DFT results

hexagonal HoPdSn [P$\bar{6}$2m], Sn-119 Moessbauer spectrometry
functional: DFT-r2SCAN
δ$_{IS}$ (Sn, rel. to CaSnO$_3$ or SnO$_2$): 1.68 mm/s
QS(Sn): -0.80 mm/s
Sn-site V$_{zz}$: 9.18 ×10²¹ V/m²
EFG asymmetry (Sn): 0.58

NbNi3Ga2 [P4/mmm]
functional: DFT-r2SCAN
Nb 4d contribution to N(E$_F$) in states per eV per Nb atom: 1.16
Ni 3d contribution to N(E$_F$) in states per eV per Ni atom: 0.67
Ga 4s contribution to N(E$_F$) in states per eV per Ga atom: 0.050
Ga 4p contribution to N(E$_F$) in states per eV per Ga atom: 0.25

tetragonal Hf$_2$PdV [P4/mmm]
functional: DFT-r2SCAN
shear modulus: 50.0 GPa
E-modulus: 134 GPa
Poisson ratio (ν): 0.34
volumetric mass density: 11.9 g/cm³
hydrostatic bulk modulus: 138 GPa
universal anisotropy factor A$_U$: 0.13

hexagonal Au$_2$Mg$_3$PtSc$_3$ [P$\bar{6}$2m]
functional: DFT-r2SCAN
N(E$_F$) including spin-orbit coupling: 0.78 per eV per atom

triclinic MgO$_{16}$Ti$_8$ [P1]
functional: r2SCAN+U shifted to the HSE06 gap
n (λ = 589 nm, E at 40° to c): 1.90
refractive index at 589 nm in a direction 33° from the b axis: 1.99
index of refraction at 24° to the a-axis for a wavelength of 589 nm: 2.16

rhombohedral AsISr$_2$ [R$\bar{3}$m]
functional: r2SCAN+rVV10
volume: 35.4 Å3/atom

monoclinic CuSnY$_2$ [P2$_1$/m]
functional: DFT-r2SCAN
μ$_{0M}$: 0.10 T
spin polarisation at the Fermi level: 46 %

rhombohedral La$_4$ScTe$_5$ [R$\bar{3}$m]
functional: r2SCAN+rVV10
Sc-site V$_{zz}$: -0.05 ×10²¹ V/m²
EFG asymmetry (Sc): 0.00
Sc NQCC (absolute value): 0.266 MHz
max. NQR freq. (Sc): 0.057 MHz

NbPdTe5 [Pnma]
functional: r2SCAN+rVV10
formation enthalpy: -0.41 eV atom⁻¹

clinocervantite (O$_2$Sb)
functional: DFT-HSE06
computed minimum direct band gap: 3.57 eV
computed E$_g$ (with SOC): 3.50 eV
computed SOC-corrected minimum direct gap: 3.57 eV
experimental value: O2Sb (Pna21): band gap = 3.26 eV (powder, UV-vis absorption at room temperature)

rhombohedral Ca$_3$MgS$_8$Y$_3$ [R$\bar{3}$m]
functional: DFT-r2SCAN
worst-axis ρ$_{0λ}$: 41.1 ×10⁻¹⁶ Ω m²

tetragonal CInScY$_2$ [P4/mmm]
functional: DFT-r2SCAN
bulk modulus K: 89 GPa

CuAg2 [P4/nmm]
functional: DFT-r2SCAN
interband ε$_2$ at 0.5 eV: 16
interband ε$_2$ at 0.75 eV: 7.6
interband ε$_2$ at 1 eV: 6.1
interband ε$_2$ at 1.25 eV: 2.2
interband ε$_2$ at 1.5 eV: 1.1
interband ε$_2$ at 2 eV: 2.1

orthorhombic IrSc$_2$ [Pnma]
functional: DFT-r2SCAN
shortest Sc–Ir bond length: 2.67 Å

orthorhombic Cu$_2$NbPd [Pmmn]
functional: DFT-r2SCAN
abs. cross section per particle volume (small sphere in water, 400–700 nm): 12 μm²/μm³
abs. cross section per particle volume (small sphere in water, 700–1350 nm): 3.7 μm²/μm³

layered Li$_2$O$_7$Ti$_3$
functional: DFT-r2SCAN
energy above the convex hull: 20 meV/atom
crystal binding energy relative to isolated atoms: 6.17 eV atom⁻¹
volumetric mass density: 3.43 g/cm³

CaPtAl6 [P4/mmm]
functional: DFT-r2SCAN
unscreened plasma energy of the conduction electrons: 5.17 eV
lowest principal unscreened plasma frequency: 4.62 eV
first (lowest) plasmon energy: 14.95 eV
total solar absorptance of an opaque surface: 40 %
luminous transmittance of a 10 nm thick film: 21 %
width of the energy range where the principal components of Re ε differ in sign: 0.00 eV

orthorhombic O$_4$SeSiY$_2$ [Pbcm]
functional: r2SCAN + SOC
SOC-induced valence-band spin splitting: 0.00 meV
linear spin-splitting coefficient for holes: 0.00 eV Å
spin splitting Δ$_{CB}$: 0.00 meV
spin-splitting strength α in the conduction band: 0.00 eV Å

trigonal O$_7$Rb$_2$Tl$_4$ [P$\bar{3}$1m]
functional: r2SCAN + SOC
SOC-induced valence-band spin splitting: 0.00 meV
linear spin-splitting coefficient for holes: 0.00 eV Å
spin splitting Δ$_{CB}$: 0.00 meV
spin-splitting strength α in the conduction band: 0.00 eV Å

orthorhombic In$_2$SnSr$_8$ [Immm]
functional: DFT-r2SCAN
intraband plasma frequency: 1.77 eV
root mean square (RMS) electron velocity on the Fermi surface: 3.81 ×10⁵ m/s
product of resistivity and mean free path: 62.1 ×10⁻¹⁶ Ω m²
min. plasma freq.: 1.23 eV
highest plasma frequency ω$_p$ in any direction: 2.25 eV
product of resistivity and electron mean free path along the most favourable axis: 40.8 ×10⁻¹⁶ Ω m²

Ba6GaGe2 [Immm]
functional: DFT-r2SCAN
DOS at the Fermi level: 0.72 per eV per atom

HfRhIn5 [P4/mmm]
functional: DFT-r2SCAN
λ at the reflectance dip: 520 nm
R at the reflectance dip: 51 %

Ba2Zn2Ge [C2/m]
functional: DFT-r2SCAN
Ba 5d contribution to N(E$_F$) in states per eV per Ba atom: 0.71
Zn 3d contribution to N(E$_F$) in states per eV per Zn atom: 0.006
Ge 4s contribution to N(E$_F$) in states per eV per Ge atom: 0.014
Ge 4p contribution to N(E$_F$) in states per eV per Ge atom: 0.36

hexagonal LuO$_{19}$Ta$_7$ [P$\bar{6}$c2]
functional: DFT-r2SCAN
bulk modulus K: 202 GPa